Calculated properties

LDA predicts that the (010) surface of CuSnBiTe3 (P21/m) (4.2 Å film) has a CBM depth below vacuum of 4.12 eV.
HSE06 gives HfPtAl (10-10) (P-62m) (6.1 Å thick film) a DOS near EF (about ±0.2 eV) of 0.617 states/eV per atom.
WC gives a (001) film of YAuSi (about 12 Å thick (on the ordered crystal's own axes), with La for the outermost Y) a calculated Eg of 0.00 eV.
As measured, Ba3PbO (Pm-3m) has a volume of 32.54 Å³/atom (diffraction). PBEsol gives inverse perovskite Ba3PbO a cell volume per atom of 31.7 Å³ per atom.
r2SCAN predicts that V5Ru2 (C2/m) has a calculated Eg of 0.00 eV.
revTPSS predicts that a thin film exposing the (110) face of AgBr (silver bromide) (approximately 14 Å thick, with Rb on the outermost Ag sites) has a calculated Eg of 1.00 eV.
PBEsol predicts that CdZn2S3 (11-20) (R3m) (3.9 Å thick film) has a CBM depth below vacuum of 3.50 eV.
HSE06 gives Cs2SiH6 (Fm-3m) a lattice parameter a of 8.543 angstrom, a crystallographic density Dx of 3.195 g/cm^3, a nearest-neighbor distance averaged over all atoms of 1.932 angstrom and a min. internuclear distance of 1.608 angstrom.
LDA predicts that HfTi3Se8 (P-3m1) (remark: doubtful: it includes the strain energy of another functional's geometry) has a ΔE_mix vs. P-3m1 HfSe2 and P-3m1 TiSe2 of 13.37 meV atom⁻¹.
PBEsol predicts that Cd substituting for Pd in PtPd6Ag (Fm-3m) (1 in 24) has a substitution energy E_sub of -0.97 eV.
PET-OMat-S (machine-learned potential) gives a neutral W-on-Nb antisite in Nb3W4 (R3) (35-site supercell, μ_Nb at the Nb-rich limit) a formation enthalpy of -0.03 eV.
GW (G₀W₀@HSE06) predicts that Bi replacing Pb in MgPbF6 (R-3) (1 out of 4) has a calculated widest DOS gap near the Fermi level EF of 4.115 eV and a calculated HOMO-LUMO energy gap ΔEHL of 3.773 eV.
LDA gives Ba2MoO4 (001) (I4/mmm) (20.2 Å thick film) an electron work function of 1.19 eV.
MACE-MPA-0 (machine-learned potential) gives Ti2PdSi2 (P4/mbm) a lowest optical phonon frequency at Γ (imaginary shown as negative) of 65.27 cm-1.
PBEsol gives a neutral missing Yb atom in Ba2YbReO6 (Fm-3m) (vs. pure elements, 40 atoms/cell) (remark: doubtful: the run may have ended in a false, metastable or unconverged electronic or spin state) a formation enthalpy of 4.73 eV.
MACE-MPA-0 (machine-learned potential) predicts that Hf5Te4 (I4/m) has a formation energy per atom of -0.68 eV/atom.
PBEsol gives the (100) surface of CaRh2GaSi (I4mm) (4.1 Å film) a DOS near EF (about ±0.2 eV) of 0.744 states/eV per atom.
r2SCAN predicts that SnSO (Imma) has a formation energy per atom of -1.04 eV/atom.
PBEsol predicts that AgInSn3 (001) (C2/m) (11.6 Å thick film) has a surface energy of 0.51 J/m².
PBEsol predicts that Au2Sn3 (R-3c) has a cell volume per atom of 24.5 Å³ per atom.
PBEsol+DMFT predicts that IrRh2CoAl4 (R-3m) has a largest persistent d-electron local moment in the paramagnet of 0.267 μ_B, a largest instantaneous d-electron local moment of 1.368 μ_B and a quasiparticle mass renormalization of 1.286.
PBEsol gives RuCo3 (10-10) (P-3m1) (6.7 Å thick film) a magnetic moment per atom of 1.24 μ_B/atom.
mBEEF predicts that Ti3Nb3Rh4Cu4Al2 (Fmm2) (remark: doubtful: it includes the strain energy of another functional's geometry) has a formation energy per atom of -0.36 eV/atom.
LDA predicts that a neutral missing Ge atom (site 2 of 2) in 4H-germanium carbide (calculated in a cell of 32 atoms) (remark: doubtful) has a total spin magnetic moment of the cell of 0.436 μ_B and a largest local spin magnetic moment μ_spin of 0.128 μ_B.
r2SCAN gives Zn substituting for Rh in MnFeRh4Al2 (P4/mmm) (1 in 16) a substitution energy E_sub of 1.64 eV.
PBEsol gives GaAl4As4Sb (I-4m2) a cell volume per atom of 24.1 Å³ per atom.
r²SCAN+SOC gives La replacing Ca in SrCaGaSi (Amm2) (1 out of 7) (remark: doubtful: it includes the strain energy of another functional's geometry) a substitution energy E_sub of -0.29 eV.
r2SCAN gives a neutral missing Ga atom in RhZn2Ga (P4/mmm) (calculated in a cell of 32 atoms) a DOS near EF (about ±0.4 eV) of 0.403 states/eV per atom.
HSE06 predicts that WCo2Ni (100) (I-4m2) (3.5 Å thick film) has a calculated Eg of 0.00 eV.
PET-OMat-S (machine-learned potential) predicts that IrAgPtNiAl4 (Amm2) has an isotropic shear modulus μ (Hill approximation) of 36.91 GPa, a polycrystalline Young's modulus (Hill) of 101.9 GPa, a largest normal-mode wavenumber at the simulation cell's Brillouin-zone center of 378.8 cm-1, a ΔE_mix vs. I4mm IrPt2NiAl4 and I4mm IrAg2NiAl4 of 7.748 meV atom⁻¹, a VRH Poisson's ratio of 0.381 and a vL (polycrystal) of 4.464 km s⁻¹.
PET-OMat-S (machine-learned potential) predicts that Pd3Ni (100) (I4/mmm) (3.8 Å thick film) has a surface energy of 1.52 J/m².
PBEsol predicts that BeHg3Te3S (R3m) has a calculated Eg of 0.31 eV.